First-principles data

When goethite (HFeO₂) in Pnma, #62 is calculated with GGA-PBE, the lattice constant a is 10.02 Å, the lattice constant b is 3.016 Å and the lattice constant c is 4.654 Å. As measured, it has a = 9.913, b = 3.013, c = 4.58 Å (298 K, diffraction, on the paper's own axes).
When strontium substituting for sodium in NaGe₃P₃ in Pmc2₁, #26 (1 of 4 replaced) is calculated with LDA, the lattice constant a is 3.681 Å, the lattice constant b is 8.109 Å, the lattice constant c is 10.15 Å, the mean distance from the doped site to its 6 nearest neighbours is 3.058 Å and the change in volume per atom is 1.069 %.
When Zn2SSe in C222 (under +0.75% of biaxial strain in the (110) plane ({100} on the underlying cubic axes)) is calculated with GGA-PBE, the lattice constant a is 5.527 Å, the lattice constant b is 5.634 Å and the lattice constant c is 5.630 Å.
We ran PBE+D3(BJ) on H₃OF in Pnma, #62 and found that its lattice constant a is 6.321 Å, its lattice constant b is 4.163 Å, its lattice constant c is 6.271 Å, its density is 1.530 g/cm³, its mean distance to the nearest neighbour is 1.112 Å and its mean spacing of the layers is 3.160 Å. As measured, H3OF (Pnma) has a = 6.21, b = 4.172, c = 6.195 Å (diffraction, on the paper's own axes).